Computed values

[DFT-r2SCAN] LuPd3 (Pm-3m): resistivity at 300 K of a square wire 8 nm wide in r2SCAN = 19.8 μΩ cm
[DFT-PBEsol] ThRh2Si2 (#139): formation energy = -1.14 eV/atom
[r²SCAN+rVV10] CaSn3GeTe5 (#8): volume = 31.0 Å³/atom
[DFT-r2SCAN] NaSrAu4 (#216): magnetic moment = 0.00 μB/atom
[r²SCAN+rVV10] SiCl2 (#11): volume = 28.2 Å³/atom [experimental value: SiCl2 (C2/c): volume = 30.35 Å³/atom (293 K, diffraction)]
[DFT-r2SCAN] ThFe2SiC (#63): largest atomic moment = 2.09 μB, magnetisation = 0.00 T, size of the spin polarisation at Fermi level = 0.0 %, lead of parallel spins over the best other order = -104 meV per magnetic atom
[DFT-r2SCAN] HfCoH3 (#63): formation energy = -0.40 eV/atom
[r²SCAN+rVV10] LiSc2AuSn2 (P-4m2): volume = 21.7 Å³/atom
[PBE0] BaCaNH (#160): magnetic moment = 0.00 μB/atom
[r²SCAN+rVV10] NaWO3(OH)·H2O (#4): volume = 9.9 Å³/atom
[r²SCAN, of the electrons alone, at long wavelengths] α-Na2S2: refractive index = 1.865, birefringence = 0.418
[DFT-r2SCAN] NiAs-type BeTe: formation energy = 0.10 eV/atom